Computed values

Task: estimate the MACE-MPA-0 (machine-learned potential) result for RhCoHgAl (F-43m).
Answer: arithmetic mean of the Voigt and Reuss shear moduli 37.84 GPa, Young's modulus (Voigt–Reuss–Hill average) 105.6 GPa, elastic constant C11 191.5 GPa, elastic constant C12 155.9 GPa, elastic constant C44 62.36 GPa and Poisson's ratio (Voigt–Reuss–Hill average) 0.395

Task: estimate the PET-OMAD-S (machine-learned potential) result for Y4SnPTe2 (Imma).
Answer: arithmetic mean of the Voigt and Reuss shear moduli 35.68 GPa, Young's modulus (Voigt–Reuss–Hill average) 90.95 GPa, Poisson's ratio (Voigt–Reuss–Hill average) 0.274, longitudinal acoustic velocity (polycrystalline average) 4.424 km s⁻¹, transverse sound velocity v_t of the polycrystalline aggregate 2.466 km s⁻¹ and θ_D from the mean sound velocity 272.8 K

Q: What does rVV10 give for manganese molybdate (C2/c) (remark: not the ground state)?
A: The arithmetic mean of the Voigt and Reuss shear moduli is 30.65 GPa, the Young's modulus (Voigt–Reuss–Hill average) is 78.60 GPa, the largest local magnetic moment (spin contribution) is 4.089 Bohr magnetons and the Poisson's ratio (Voigt–Reuss–Hill average) is 0.282.

Task: estimate the LDA result for SiGe (Pmma).
Answer: arithmetic mean of the Voigt and Reuss shear moduli 55.15 GPa, Young's modulus (Voigt–Reuss–Hill average) 134.7 GPa, Poisson's ratio (Voigt–Reuss–Hill average) 0.221, empirical Vickers hardness estimate 8.328 GPa, longitudinal acoustic velocity (polycrystalline average) 6.253 km s⁻¹ and transverse sound velocity v_t of the polycrystalline aggregate 3.743 km s⁻¹

Q: What does PET-OMat-S (machine-learned potential) give for IrVGe (P4̄2m)?
A: The arithmetic mean of the Voigt and Reuss shear moduli is 58.84 GPa, the Young's modulus (Voigt–Reuss–Hill average) is 159.1 GPa, the elastic constant C11 is 249.9 GPa, the elastic constant C12 is 142.2 GPa, the elastic constant C13 is 147.7 GPa and the elastic constant C33 is 241.4 GPa.

Q: What does SevenNet-0 (machine-learned potential) give for AlIn₃YN₅ (R3m)?
A: The arithmetic mean of the Voigt and Reuss shear moduli is 42.75 GPa, the Young's modulus (Voigt–Reuss–Hill average) is 114.4 GPa, the elastic constant C11 is 186.9 GPa, the elastic constant C12 is 84.50 GPa, the elastic constant C13 is 72.34 GPa and the elastic constant C33 is 229.6 GPa.

Q: What does r2SCAN give for HgAlSbSe (R3m)?
A: The arithmetic mean of the Voigt and Reuss shear moduli is 23.33 GPa, the Young's modulus (Voigt–Reuss–Hill average) is 60.65 GPa, the elastic constant C11 is 82.50 GPa, the elastic constant C12 is 32.05 GPa, the elastic constant C13 is 31.45 GPa and the elastic constant C33 is 100.8 GPa.

Q: What does PET-OMat-S (machine-learned potential) give for Ga₅CoLa₃ (P6̄2m)?
A: The arithmetic mean of the Voigt and Reuss shear moduli is 30.53 GPa, the Young's modulus (Voigt–Reuss–Hill average) is 78.80 GPa, the elastic constant C11 is 83.94 GPa, the elastic constant C12 is 45.87 GPa, the elastic constant C13 is 50.03 GPa and the elastic constant C33 is 111.2 GPa.

Q: What does PET-OMAD-S (machine-learned potential) give for Hg₂CdMgSe₄ (Pmm2)?
A: The arithmetic mean of the Voigt and Reuss shear moduli is 13.95 GPa, the Young's modulus (Voigt–Reuss–Hill average) is 38.25 GPa, the Poisson's ratio (Voigt–Reuss–Hill average) is 0.370, the longitudinal acoustic velocity (polycrystalline average) is 3.269 km s⁻¹, the transverse sound velocity v_t of the polycrystalline aggregate is 1.483 km s⁻¹ and the θ_D from the mean sound velocity is 164.1 K.

Q: What does r2SCAN give for rock-salt KCl (Fm-3m)?
A: The arithmetic mean of the Voigt and Reuss shear moduli is 10.54 GPa, the Young's modulus (Voigt–Reuss–Hill average) is 26.78 GPa, the elastic constant C11 is 46.85 GPa, the elastic constant C12 is 5.83 GPa and the elastic constant C44 is 6.51 GPa.
Experimentally, it has a shear modulus of 10.5 GPa (isotropic-solid value), a Young's modulus of 24 GPa (298 K, forged single crystal), a C11 of 39.8 GPa (rock-salt, single crystal, 293 K), a C12 of 7.11 GPa (NaCl type, single crystal, 298 K, adiabatic) and a C44 of 6.29 GPa (single crystal, 300 K).

Task: estimate the PET-MAD-S 1.6+D3(BJ) (machine-learned potential) result for PS₃F (Pc).
Answer: arithmetic mean of the Voigt and Reuss shear moduli 3.40 GPa, Young's modulus (Voigt–Reuss–Hill average) 9.21 GPa and Poisson's ratio (Voigt–Reuss–Hill average) 0.355

Q: What does SevenNet-l3i5 (machine-learned potential) give for Al₅NiRu₄ (C2/m)?
A: The arithmetic mean of the Voigt and Reuss shear moduli is 67.98 GPa, the Young's modulus (Voigt–Reuss–Hill average) is 184.1 GPa, the Poisson's ratio (Voigt–Reuss–Hill average) is 0.354, the longitudinal acoustic velocity (polycrystalline average) is 6.345 km s⁻¹, the transverse sound velocity v_t of the polycrystalline aggregate is 3.014 km s⁻¹ and the θ_D from the mean sound velocity is 426.4 K.

Q: What does PET-OMat-S (machine-learned potential) give for Li2Ta2Se3S (P3m1)?
A: The arithmetic mean of the Voigt and Reuss shear moduli is 46.10 GPa, the Young's modulus (Voigt–Reuss–Hill average) is 114.3 GPa, the elastic constant C11 is 157.0 GPa, the elastic constant C12 is 54.37 GPa, the elastic constant C13 is 34.98 GPa and the elastic constant C33 is 110.8 GPa.

Task: estimate the PET-OMAD-S (machine-learned potential) result for Pb₂Rh₃Ba (P6/mmm).
Answer: arithmetic mean of the Voigt and Reuss shear moduli 50.63 GPa, Young's modulus (Voigt–Reuss–Hill average) 130.1 GPa, elastic constant C11 143.7 GPa, elastic constant C12 52.64 GPa, elastic constant C13 83.07 GPa and elastic constant C33 221.0 GPa

Q: What does SevenNet-0 (machine-learned potential) give for UTlF₆ (R3̄)?
A: The arithmetic mean of the Voigt and Reuss shear moduli is 5.22 GPa, the Young's modulus (Voigt–Reuss–Hill average) is 13.91 GPa, the elastic constant C11 is 28.88 GPa, the elastic constant C12 is 15.56 GPa, the elastic constant C13 is 5.79 GPa and the elastic constant C33 is 18.89 GPa.

Task: estimate the SevenNet-l3i5 (machine-learned potential) result for ZnHgSeTe (Pmm2) (in the CdZnSeTe lattice).
Answer: arithmetic mean of the Voigt and Reuss shear moduli 14.72 GPa, Young's modulus (Voigt–Reuss–Hill average) 39.79 GPa, Poisson's ratio (Voigt–Reuss–Hill average) 0.351, longitudinal acoustic velocity (polycrystalline average) 3.112 km s⁻¹, transverse sound velocity v_t of the polycrystalline aggregate 1.490 km s⁻¹ and θ_D from the mean sound velocity 161.3 K